Within r²SCAN, CdSnO3 (space group R32) (-1.5% biaxial strain in the (0001) plane) is found to have a strain energy E_s of 5.667 meV/atom and a mean biaxial stress (tension positive) of -4.730 GPa.

Within PET-OMat-S (machine-learned potential), tetragonal ScIrSi3 (space group I4mm, #107) (+4.5% uniaxial strain along [110]) is found to have a volume of 16.7 A^3/atom.

Within MACE-MPA-0 (machine-learned potential), hexagonal Ru5Pt3 (space group P-6m2, #187) is found to have a volume of 14.6 A^3/atom.

Within PBEsol, tetragonal TaVSe5 (space group I4mm, #107) (at 1.5 GPa) is found to have a magnetic moment per atom of 0.00 Bohr magnetons per atom.

A sheet of MnBi2Te4 was studied in SCAN, where its CBM depth below vacuum equals 4.05 eV.

ZnSnN2 (space group P21/c) was studied in SevenNet-l3i5 (machine-learned potential) (remark: without LO-TO splitting), where its highest Γ-point phonon frequency equals 628 cm⁻¹.

Measurements on unstrained IrO2 (P42/mnm) find a volume of 10.68 Å³/atom (diffraction). Within PET-OMAD-S (machine-learned potential), tetragonal IrO2 (space group P4_2/mnm, #136) (-1.5% biaxial strain in the (001) plane) is found to have a volume of 10.3 A^3/atom.

In experiments on Fe3Ga (Fm-3m), a = 5.812 Å. Within PBEsol, D03 Fe3Ga (space group Fm-3m, #225) is found to have a unit-cell parameter a of 5.698 angstrom, a calculated density of 8.520 g/cm^3 and a ⟨d_NN⟩ of 2.467 angstrom.

Within PBEsol, trigonal Pb2SbNbTe6 (space group P-3m1, #164) is found to have a volume of 33.3 A^3/atom.

Within PBE, rhombohedral Li4AgF5 (space group R-3m, #166) (+3% biaxial strain in the (0001) plane) is found to have a strain energy E_s of 6.351 meV/atom and a mean biaxial stress (tension positive) of 3.751 GPa.

tetragonal GaAlSb2 (space group P-4m2, #115) was studied in RPBE (remark: doubtful), where its mean clamped-ion dielectric constant equals 13.71.

A sheet of TiPO3 was studied in HSE06, where its magnetic moment per atom equals 0.23 Bohr magnetons per atom.

SrCaO2 (space group R-3m) (at 6 GPa) was studied in PW91, where its calculated energy band gap equals 3.33 eV.

Within PBEsol, rhombohedral Na2NbNO6 (space group R32, #155) is found to have a volume of 14.3 A^3/atom.

Within r²SCAN, tetragonal SnZn3Te4 (space group P4/mmm, #123) (at 4 GPa) is found to have a relative volume variation of -6.057 %.

Within PBEsol, monoclinic AlNbO4 is found to have a shortest Nb–X distance (X in the first shell) of 1.795 angstrom and a longest Nb–X distance (X = first-shell neighbor) of 2.294 angstrom.